Simulation summary

crystal  symmetry  case  functional  remark  computed bandgap energy [eV]  expt.
CuTiO₂  Imma  -  r²SCAN+U  -  0.00  -
CdBeSe2  Pna21  -  r²SCAN+rVV10  -  2.38  -
ordered Cs₀.₆Rb₀.₄Au  R3̄m  -  HSE06  -  2.53  -
InAlSe2  I4/mcm  -  r²SCAN+rVV10  -  0.00  -
B2 PdAl  -  -  r²SCAN  -  0.00  -
ReBr₂Cl₂  P2/m  -  HSE06+D3  -  1.27  -
GaAl2MoTe6  C2/m  -  r²SCAN+rVV10  -  0.52  -
Al₂SeO₆  P2₁2₁2  -  HSE06  -  4.96  -
bismuth oxide  C2/c  -  DD-r²SCANH with spin-orbit coupling  -  2.45  Bi2O3 (P21/c): band gap = 2.8 eV (approximate)
CuRuO₃  Pmmm  -  r²SCAN  -  0.00  -
Li₄Mn₈Fe₃AlO₁₆  Pm  -  r²SCAN+U  -  1.61  -
YAu3S3  Pbcm  -  r²SCAN+rVV10  -  1.67  -
cadmium telluride  Pnnm  -  HSE06+D3  -  1.63  CdTe (zinc blende, F-43m): band gap = 1.47 eV (298 K)
copper(II) phosphate  P2₁/c  -  HSE06  -  3.83  -
C15 LaPt₂  Fd3̄m  -  r²SCAN  -  0.00  band gap = 0 eV (a metal, no gap)
Au₂HfO₅  I4₁/amd  -  r²SCAN  without spin-orbit coupling  0.00  -
BaY₂Te₄  C2/m  -  r²SCAN+rVV10  -  1.25  -
Bi₂SiSe₅  P2₁/c  -  r²SCAN+rVV10  -  0.91  -
Ca₃ScAlSb₄  R3c  nonmagnetic calculation  r²SCAN  -  0.44  -
TiV2S7  P-1  -  r²SCAN+rVV10  -  0.00  -
Sc₂Te₂S  Ibca  -  r²SCAN+rVV10  -  0.77  -
Mg₆ZnFe₁₇O₃₁N  P1  -  HSE06  -  2.22  -
zinc thioaluminate  P2₁  -  r²SCANh  -  4.29  ZnAl2S4 (Fd-3m): band gap = 3.5 eV (single crystal, 300 K, optical absorption edge)
tetragonal PdO  P42/mmc  -  HSE06  -  0.97  band gap = 1.0 eV